{"formula": "Mg₂HgSSe₂", "sg": "I4̄m2, #119", "xc": "DFT-PBEsol", "elastic-constant Debye temperature TD [K]": 204.1}
{"formula": "MoSiC2", "sg": "P-4m2", "xc": "DFT-PBEsol", "elastic-constant Debye temperature TD [K]": 484.0}
{"formula": "ordered In₀.₅Ga₀.₅N", "sg": "P4̄m2, #115", "xc": "DFT-PBEsol", "elastic-constant Debye temperature TD [K]": 466.5}
{"formula": "wurtzite ZnS", "case": "at 7.5 GPa", "xc": "DFT-PBEsol", "elastic-constant Debye temperature TD [K]": 340.7, "experimental value": "ZnS (phase not stated) at ambient pressure: Debye temperature = 336 K"}
{"formula": "BaAlGa", "sg": "P6̄m2, #187", "xc": "DFT-PBEsol", "elastic-constant Debye temperature TD [K]": 257.4}
{"formula": "rock-salt LuS", "sg": "Fm-3m", "xc": "PBEsol+D3(BJ)", "elastic-constant Debye temperature TD [K]": 308.4}
{"formula": "YGaN₂", "sg": "P4̄m2, #115", "xc": "optB88-vdW", "elastic-constant Debye temperature TD [K]": 344.6}
{"formula": "Mo2SiP", "sg": "P-6m2", "xc": "DFT-r2SCAN", "elastic-constant Debye temperature TD [K]": 575.3}
{"formula": "ZnSiN₂", "sg": "R3m, #160", "xc": "PBE+D3(BJ)", "elastic-constant Debye temperature TD [K]": 660.1}
{"formula": "ScY₂GaN₄", "sg": "R3̄m, #166", "xc": "DFT-PBEsol", "elastic-constant Debye temperature TD [K]": 553.1}
{"formula": "CsCl-type SrCd", "xc": "DFT-PBEsol", "elastic-constant Debye temperature TD [K]": 191.9}
{"formula": "hexagonal La₂O₂S", "sg": "P3̄m1, #164", "case": "at 16 GPa", "xc": "DFT-PBEsol", "elastic-constant Debye temperature TD [K]": 400.0}
{"formula": "LiTaO₃", "sg": "P6₃22, #182", "xc": "DFT-PBEsol", "elastic-constant Debye temperature TD [K]": 594.6, "experimental value": "LiTaO3 (R3c): Debye temperature = 504 K (single crystal, from elastic constants, tantalum-rich crystal, from measured elastic constants)"}
{"formula": "Sr₂PdO₃", "sg": "Immm, #71", "xc": "DFT-PBEsol", "elastic-constant Debye temperature TD [K]": 430.3}
{"formula": "LiBeSb", "sg": "P4/nmm", "xc": "DFT-PBEsol", "elastic-constant Debye temperature TD [K]": 293.6}
{"formula": "ordered CdS₀.₅Te₀.₅", "sg": "R3̄m, #166", "xc": "DFT-PBEsol", "elastic-constant Debye temperature TD [K]": 228.5}
{"formula": "RhIrAl₂", "sg": "P4/mmm, #123", "xc": "DFT-PBEsol", "elastic-constant Debye temperature TD [K]": 437.4}
{"formula": "RuTaAl₂", "sg": "I4/mmm, #139", "xc": "DFT-PBEsol", "elastic-constant Debye temperature TD [K]": 325.2}
{"formula": "Ca4SO3", "sg": "Pm-3m", "xc": "revPBE+D3(BJ)", "elastic-constant Debye temperature TD [K]": 589.8}
{"formula": "hexagonal diamond Si", "xc": "DFT-PBEsol", "elastic-constant Debye temperature TD [K]": 617.8, "experimental value": "Si (cubic, Fd-3m): Debye temperature = 645 K (single crystal)"}
{"formula": "Os", "sg": "P6₃/mmc, #194", "xc": "DFT-PBEsol", "elastic-constant Debye temperature TD [K]": 480.7, "experimental value": "Debye temperature = 500 K (compiled low-temperature limit)"}
{"formula": "RuAgCu₂", "sg": "P3m1, #156", "xc": "DFT-PBEsol", "elastic-constant Debye temperature TD [K]": 334.9}
{"formula": "ZrVB2", "sg": "P4/mmm", "xc": "DFT-PBEsol", "elastic-constant Debye temperature TD [K]": 644.6}
{"formula": "D022 NbPd₃", "sg": "I4/mmm, #139", "xc": "DFT-PBEsol", "elastic-constant Debye temperature TD [K]": 392.1}